Simulation summary

Crystal & Space group & Case & Theory & Remark & Theoretical band gap E$_g$ [eV] & experiment \\
\hline
Bi$_2$Te$_2$S & - & nanosheet, ε$_{biax}$ = +1% in plane & PBE0@PBE & - & 2.0 & - \\
hexagonal La$_2$O$_3$ & - & under biaxial strain of +0.75% in the (10$\bar{1}$0) plane & HSE06@PBE & - & 5.7 & unstrained La2O3 (P-3m1): band gap = 5.5 eV (optical edge) \\
V3CrO8 & Cmmm & +1% biaxial strain in the (001) plane & DFT-HSE06 & - & 0.0 & - \\
WS$_2$ & - & nanosheet, ε$_{biax}$ = +1.5% in plane & DFT (LDA) & - & 1.7 & - \\
Ge2SnN4 & P21/m & - & HSE06@PBE & - & 2.5 & - \\
BaCl$_2$ & Pnma & under biaxial strain of -1.5% in the (100) plane & DFT-HSE06 & - & 6.2 & - \\
Al$_2$Zr$_5$C$_3$ & R$\bar{3}$m & -1.5% axial strain in the [11$\bar{2}$0] direction & DFT-PBEsol & - & 0.0 & - \\
vacancy-ordered double perovskite Cs2PdCl6 & Fm-3m & on the lattice of Cs2PdBr6 & HSE06@PBE & - & 2.9 & - \\
Sn$_3$MgO$_4$ & P4mm & - & TPSS & - & 1.0 & - \\
kagome SnFe & P6/mmm & - & DFT (LDA) & not the ground state & 0.0 & band gap = 0 eV (metallic, no gap) \\
TiBi$_2$MgO$_6$ & R$\bar{3}$ & - & vdW-DF & - & 2.3 & - \\
GaIn$_2$P$_3$ & P3m1 & under biaxial strain of +2% in the (0001) plane & GW (G0W0 from PBE) & doubtful: a single step from semilocal orbitals may not be sound here & 0.7 & - \\
In$_2$Cd$_2$O$_5$ & - & nanosheet & DFT-PBE & - & 1.0 & - \\
ordered Sc$_{0.5}$Al$_{0.5}$N & R$\bar{3}$m & +2% axial strain in the [11$\bar{2}$0] direction & DFT (LDA) & - & 0.6 & - \\
AlIn$_3$Sc$_2$N$_6$ & Fmmm & Fmmm ordering, 67% unlike pairs & DFT-r2SCAN & - & 1.3 & - \\
GaP & P6$_3$/mmc & - & rVV10 & doubtful & 0.6 & GaP (phase not stated): band gap = 2.3 eV (indirect, approximate) \\
Ba2In2O5 & Ima2 & - & HSE06@PBE & - & 2.1 & optical gap = 2.94 eV (at an unstated temperature, by diffuse reflectance spectroscopy, on a polycrystal) \\
BiSbTe3 & Cc & - & HSE06@PBE & - & 0.5 & - \\
2H-WSe$_2$ & - & +0.8% axial strain in the [1$\bar{1}$00] direction & vdW-DF-cx & - & 0.9 & unstrained WSe2 (layer-type, P63/mmc): band gap = 1.2 eV \\
Ga$_2$CaAs$_2$ & P2$_1$/c & in the BaGa$_2$As$_2$ lattice & PBE0@PBE & - & 1.9 & - \\
Tl3NbSe4 & I-43m & - & HSE06@PBE & - & 2.8 & - \\
CoRu$_3$ & Imm2 & - & revTPSS & - & 0.0 & - \\
Al$_2$InScN$_4$ & Pm & under biaxial strain of +1.5% in the (100) plane & DFT-PBEsol & - & 2.0 & - \\
Na2TaNbO6 & R-3 & -2% uniaxial strain along [0001] & r²SCAN+rVV10 & - & 2.7 & - \\
WHfO$_5$ & C2 & under biaxial strain of +3.6% in the (100) plane, other dimensions fixed & HSE06@PBE & - & 4.0 & - \\
InBAl2N4 & Pmm2 & - & PBE0 & - & 2.6 & - \\
ordered WS$_{0.5}$Se$_{1.5}$ & P$\bar{6}$m2 & P$\bar{6}$m2 ordering, 20% unlike pairs & HSE06@PBE & - & 1.0 & - \\
half-Heusler SnPtTi & - & under biaxial strain of -3% in the (001) plane & DFT-PBEsol & - & 0.7 & - \\
TiSiC$_2$ & P3m1 & -2.4% axial strain in the [11$\bar{2}$0] direction & optB88-vdW & - & 0.7 & - \\
InSc$_2$N$_3$ & P$\bar{3}$m1 & under +2.4% shear between [0001] and [1$\bar{1}$00] & DFT-HSE06 & - & 1.5 & - \\
ordered Ge$_{0.25}$Si$_{0.75}$ & C2/m & -0.75% axial strain in the [100] direction & HSE06@PBE & - & 1.1 & - \\
MoIn$_6$O$_{12}$ & R$\bar{3}$ & - & HSEsol & - & 3.6 & - \\